Simulation summary

We ran DFT-r2SCAN on RuTi2 in I4/mmm (remark: doubtful) and found that its isotropically averaged Drude plasma energy is 4.529 eV.
We ran DFT-PBEsol on Heusler Au2InY in Fm-3m and found that its intrinsic resistivity at 300 K is 20.4 uOhm cm.
We ran DFT-PBEsol on AlCr8In in P-1 (remark: not the ground state; doubtful: it relaxed to a cell whose proportions differ from the given one's by over 8%) and found that its E_f is 0.12 eV per atom.
When BiLi2LuTe4 in P2/m is calculated with rMS-RPBEl, the hole effective mass (harmonic mean over directions) is 0.278 m0.
When MoRu3 in P63/mmc is calculated with MACE-MPA-0 (machine-learned potential), the cell volume per atom is 14.5 Å3/atom.
When K3RbBr4 in Cmmm is calculated with DFT-r2SCAN, the static dielectric constant is 4.9.
When NbRuGe in P-6m2 is calculated with SG4, the cell volume per atom is 15.1 Å3/atom.
When unstrained O5V2 (layered O5V2 (PDF 41-1426), Pmmn) is measured, the highest zone-centre phonon is 996 cm⁻¹ (powder, operando Raman spectroscopy). When alpha-O5V2 in Pmmn ((100) biaxial strain, ε = +1.5%) is calculated with DFT-PBEsol (remark: without LO-TO splitting), the ω_max(Γ) is 1035 cm-1.
We ran WC on MgZrAuPd in F-43m (remark: without LO-TO splitting) and found that its ω_max(Γ) is 265 cm-1.
We ran r²SCAN+D3(BJ) on AgO4PZn in I-4 ((001) biaxial strain, ε = -0.8%) and found that its calculated Eg (direct) is 2.859 eV.
When Co6HfSc4Zr in I4/mmm is calculated with vdW-DF2, the net magnetic moment μ is 0.22 Bohr magnetons per atom.
We ran rev-vdW-DF2 on As4GaNSb4 in I-4 and found that its calculated VBM–CBM gap is 0.00 eV.
When CuPS in Pmn21 is calculated with DFT-HSE06 (remark: without LO-TO splitting), the ω_max(Γ) is 537 cm-1.
When Ag2BaInSn in I-4m2 is calculated with optB86b-vdW, the E_f is -0.34 eV per atom.
When Mo2Co5Pt in Amm2 is calculated with DFT-PBEsol, the ΔH_mix relative to MoCo3 (P63/mmc) and MoPt3 (P63/mmc) is 14.10 meV atom⁻¹, the Voigt-Reuss-Hill Poisson ratio ν_VRH is 0.296, the longitudinal wave speed cL in a polycrystal is 6.273 km s⁻¹, the transverse acoustic velocity vT in polycrystalline form is 3.376 km s⁻¹ and the Debye characteristic temperature from elastic data is 492.8 K.
We ran DFT-PBEsol on CuSe2Y in P2/m (remark: doubtful) and found that its static dielectric constant is 17.6.
We ran vdW-DF-cx on GePt4Si3 in Pm (-2% uniaxial deformation along [001]) and found that its density of states within about 0.2 eV of the Fermi energy is 0.239 states/eV per atom.
When P3SSc4 in Cmmm is calculated with DFT-HSE06, the lowest optical-branch frequency at the BZ center (negative for an imaginary mode) is 148.8 cm-1.
When AsCs in Cmcm is calculated with DFT-PBEsol (remark: doubtful: the k-mesh, or the interpolation on it, may be too coarse), the mean magnitude of the group velocity on the Fermi surface is 3.854 10⁵ m/s.
We ran DFT-r2SCAN on TaTi2Mo5 in I4/mmm and found that its density of states within about 0.2 eV of the Fermi energy is 0.931 states/eV per atom.
We ran DFT-r2SCAN on Ge3Pb6Sn in I-4m2 and found that its density of states within about 0.2 eV of the Fermi energy is 0.210 states/eV per atom.
We ran MACE-MPA-0 (machine-learned potential) on AlPt2SiSr in I-4m2 and found that its lowest optical-branch frequency at the BZ center (negative for an imaginary mode) is 85.81 cm-1.
We ran DFT-PBEsol on Sc2Si in P-62m and found that its cell volume per atom is 19.6 Å3/atom.
We ran mBJ on Se3Y2 in C2/m and found that its hole effective mass (harmonic mean over directions) is 0.650 m0.